First-principles data

* TaNbO5 in Cmcm: r²SCAN (remark: doubtful) hole effective mass (harmonic mean over directions) 1.482 m_0
* YTaO4 in P-4m2, at 6 GPa: PW91 theoretical band gap 2.43 eV; vs experiment: YTaO4 (P2/c): optical gap = 5.1 eV (at an unstated temperature, from absorption and luminescence, on a powder)
* TiVO₄ in Pmn2₁: CHGNet 0.3.0 (machine-learned potential) energy relative to the I4̄m2 phase -0.59 meV/atom
* NaGaS₂ in P6̄m2: PBE+D3(BJ) volume per atom 23.9 A^3/atom